1. zb-GaN:Mg,Zr with Mg on 8.33% and Zr on 8.33% of cation sites, zero stress, one Ga40Mg4Zr4N48 special quasirandom structure (SQS): r²SCAN (remark: not checked against measurements) lattice constant a 4.557 Å
2. tetragonal Pd5CdP in P4/mmm: r²SCAN lattice constant a 3.937 Å, lattice constant c 6.993 Å
3. orthorhombic PtSi in Pnma: PBEsol (remark: the lattice has imaginary phonons at 295 K in one or more functionals) lattice constant a 5.5794 Å, lattice constant b 3.6084 Å, lattice constant c 5.9181 Å [experimental value: a = 5.61, b = 3.6, c = 5.95 Å (powder, X-ray diffraction, on the paper's own axes)]
4. rock salt ZnO with Ca on 25% of the cation sites, stress-free, one quasi-random Zn36Ca12O48 cell: r²SCAN+rVV10 (remark: not checked against measurements) lattice constant a 4.391 Å
5. hexagonal wurtzite ZnS, at its own relaxed lattice constants: PBEsol lattice constant a 3.782 Å, lattice constant c 6.209 Å
6. LiNb0.864Ta0.136O3 (space group R3c), 180° domain boundary on (11-20), the Y wall, one random arrangement of 220 sites: r²SCAN+rVV10 lattice constant a (of a single domain) 5.116 Å, lattice constant c (of a single domain) 13.827 Å
7. polar orthorhombic (Pca21) HfO2 with Ce on 6.25% of the cation sites, with the dopants filling adjacent cation planes in turn, normal to the polar phase's c axis, stress-free, Hf30Ce2O64 cell: LDA lattice constant a 5.201 Å, lattice constant b 5.008 Å, lattice constant c 5.025 Å
8. polar orthorhombic (Pca21) ZrO2 with Gd on 12.5% of the cation sites and Ta on 12.5% of the cation sites, stress-free, one quasi-random Zr24Gd4Ta4O64 cell: r²SCAN+rVV10 (remark: not checked against measurements) lattice constant a 5.288 Å, lattice constant b 5.087 Å, lattice constant c 5.110 Å
9. wurtzite Al0.75Sc0.25N containing 8.33 at.% gadolinium relative to total cations, zero stress, one Al32Sc12Gd4N48 special quasirandom structure (SQS): r²SCAN (remark: not checked against measurements) lattice constant a 3.288 Å, lattice constant c 5.066 Å
10. perovskite CaTiO3 supercell of 8 formula units with 2 O replaced by N and another 1 O removed, most favorable arrangement found, cell and ions relaxed, space group P1, referred to pseudo-cubic axes a ≤ b ≤ c: LDA (remark: not checked against measurements) lattice constant a 3.772 Å, lattice constant b 3.775 Å, lattice constant c 3.786 Å, volume per formula unit 53.91 Å³, mean bond angle at the anions that join octahedra 153.5 degrees, largest deviation of a cell angle from 90° 0.9 degrees
11. tetragonal Ti2Cd in I4/mmm: r²SCAN lattice constant a 2.841 Å, lattice constant c 13.507 Å [experimental value: a = 2.865, c = 13.42 Å (powder, X-ray diffraction)]
12. polar Pca2₁ phase of Hf0.5Zr0.5O2 with 3.12 cat.% Sc and 3.12 cat.% P, zero stress, one Hf15Zr15ScPO64 special quasirandom structure (SQS): r²SCAN (remark: not checked against measurements) lattice constant a 5.277 Å, lattice constant b 5.049 Å, lattice constant c 5.085 Å
13. zb-Al0.67Sc0.33N:Mg,Hf with Mg on 8.33% and Hf on 8.33% of cation sites, zero stress, one Al24Sc16Hf4Mg4N48 special quasirandom structure (SQS): PBEsol (remark: not checked against measurements) lattice constant a 4.606 Å
14. Gd-doped layered hexagonal Ga0.75Sc0.25N (4.17% of cation sites, layers held flat), zero stress, one Ga34Sc12Gd2N48 special quasirandom structure (SQS): r²SCAN+rVV10 (remark: not checked against measurements) lattice constant a 3.445 Å, lattice constant c 4.601 Å
15. wurtzite Al0.67Sc0.33N containing 8.33 at.% lutetium relative to total cations, zero stress, one Al28Sc16Lu4N48 special quasirandom structure (SQS): LDA (remark: not checked against measurements) lattice constant a 3.304 Å, lattice constant c 4.910 Å
16. rock salt TaN: r²SCAN (remark: the lattice has imaginary phonons at 295 K in one or more functionals) lattice constant a 4.3966 Å [experimental value: a = 4.33 Å (powder)]
17. wurtzite Al0.75Sc0.25N containing 8.33 at.% gallium relative to total cations, zero stress, one Al32Sc12Ga4N48 special quasirandom structure (SQS): LDA lattice constant a 3.204 Å, lattice constant c 4.974 Å
18. perovskite CaTiO3 with 2 Y for Ca and 2 Al for Ti in 8 formula units, one quasi-random cell, stress-free, space group P1, pseudocubic axes a ≤ b ≤ c: LDA (remark: not checked against measurements) lattice constant a 3.732 Å, lattice constant b 3.749 Å, lattice constant c 3.751 Å, volume per formula unit 52.47 Å³
19. wurtzite Al0.75Sc0.25N co-doped with Mg on 4.17% of cation sites and O on 4.17% of anion sites, zero stress, one Al34Sc12Mg2N46O2 special quasirandom structure (SQS): r²SCAN (remark: not checked against measurements) lattice constant a 3.230 Å, lattice constant c 5.018 Å
20. magnesium- and tantalum-codoped wurtzite AlN, with 33.3% and 16.7% of cation sites occupied, respectively, zero stress, one Al24Mg16Ta8N48 special quasirandom structure (SQS): r²SCAN+rVV10 (remark: not checked against measurements) lattice constant a 3.277 Å, lattice constant c 4.992 Å
21. wurtzite AlN with Ca on 8.33% of the cation sites and Si on 8.33% of the cation sites, (0001) film at -3% biaxial strain, one quasi-random Al40Ca4Si4N48 cell: PBEsol (remark: not checked against measurements) lattice constant a 3.054 Å, lattice constant c 5.141 Å
22. wurtzite AlN with Mg on 4.17% of the cation sites and Si on 4.17% of the cation sites, stress-free, one quasi-random Al44Mg2Si2N48 cell: LDA (remark: not checked against measurements) lattice constant a 3.091 Å, lattice constant c 4.949 Å
23. orthorhombic BaCuSn2 in Cmcm, axis convention c < a < b: r²SCAN lattice constant a 4.833 Å, lattice constant b 19.461 Å, lattice constant c 4.660 Å
24. rock salt GaN with Lu on 8.33% of the cation sites, stress-free, one quasi-random Ga44Lu4N48 cell: r²SCAN+rVV10 (remark: not checked against measurements) lattice constant a 4.265 Å